Simulation summary

| Crystal | Space group | System | Method | Remark | Magnetization M [μB/atom] | expt. |
|---|---|---|---|---|---|---|
| tetragonal Co₅Al₄Ge | P4/mmm | +1% strain along [001], no Poisson relaxation | r²SCAN | - | 0.16 | - |
| trigonal TiV₂CN₂ | P3m1 | using the TiW₂CN₂ cell parameters | AM05 | - | 0.15 | - |
| CoAg4Sn | C2/m | - | GGA-PBEsol | - | 0.23 | - |
| cubic TiCu₇ | Fm-3m | using the TiIr₇ cell parameters | MS-B86bl | doubtful | 0.20 | - |
| tetragonal Mn₅SbTe₂ | I4/mmm | - | LDA | - | 1.34 | - |
| hexagonal iron diboride | P6/mmm | - | LDA | - | 0.17 | - |
| monoclinic PbFe₂I₆ | C2/m | using the PbMn₂I₆ cell parameters | r2SCAN+rVV10 | - | 0.89 | - |
| MnPb2 | I4/mcm | +4.5% shear strain between [110] and [001] | HSE | - | 0.00 | - |
| NaLa2RuO6 | C2/m | - | r²SCAN | not the ground state | 0.30 | - |
| ZrCoNiSi2 | I-4m2 | +2% uniaxial strain along [001] | HSE | - | 0.33 | - |
| Ti3InO | Pm-3m | - | GGA-PBEsol | - | 0.26 | - |
| VCu3 | Pm-3m | - | rSCAN | - | 0.83 | - |
| tetragonal Nb₂Mn | I4/mcm | - | GGA-PBEsol | - | 0.15 | - |
| layered perovskite Sr₂VO₄ | - | under biaxial strain of +1.6% in the (100) plane | r2SCAN+D3(BJ)-ATM | - | 0.14 | - |
| Ir2CoNi | C2/m | +0.75% uniaxial strain along [100] | BLYP | - | 0.63 | - |
| hexagonal NiSn | P6₃/mmc | using the IrSn cell parameters | optB88-vdW | - | 0.00 | - |
| orthorhombic Bi₂VO₅ | Cmc2₁ | - | HSE | - | 0.12 | - |
| cubic Mn₂RuSn | F-43m | - | optB86b-vdW+SOC | - | 1.78 | - |
| orthorhombic BaMnSnSb | Cmcm | - | HISS | - | 1.16 | - |
| infinite-layer LaNiO₂ | - | under biaxial strain of -0.8% in the (001) plane | GGA-PBEsol | - | 0.02 | - |
| orthorhombic KBaRu₂O₆ | Pmmm | using the KBaTi₂O₆ cell parameters | r²SCAN | - | 0.50 | - |
| tetragonal Sc₃CoNi₂ | P4/mmm | - | HSE | - | 0.28 | - |
| triclinic Mn₃HgTe₄ | P1 | -3% [010] uniaxial strain | HSE12s | - | 0.00 | - |
| MnCo2Al3 | Cmmm | - | MS1 | not the ground state | 0.00 | - |
| rhombohedral Ba₂OsBiO₆ | R-3 | -0.75% [1-100] uniaxial strain | HSE | not the ground state | 0.30 | - |
| cubic Co₆SiGe | Fm-3m | - | r²SCAN | - | 1.19 | - |
| MnSb2O6 | P-31m | - | GGA-PBEsol | - | 0.56 | saturation moment per atom = 0.5444 μB (powder, in a saturating field, 2.4 K, pulsed-field magnetisation up to 25 T) |
| cubic MgScAgNi | F-43m | using the MgScPdNi cell parameters | r2SCAN+rVV10 | - | 0.00 | - |
| tetragonal CoPd₃Ni₄ | P4/mmm | - | PBEsol+SOC | - | 0.67 | - |
| hexagonal Mn₃Ge | P6₃/mmc | - | vdW-DF2 | - | 1.19 | Mn3Ge (D0_22, I4/mmm): saturation moment per atom = 0.23 μB (298 K, composition Mn3.4Ge) |
| wolframite-type NiMoO4 | P2/c | +2.4% uniaxial strain along [100] | HSEsol | not the ground state | 0.33 | - |
| hexagonal vanadium ditelluride | P-6m2 | under biaxial strain of +2% in the (0001) plane | r²SCAN | - | 0.33 | - |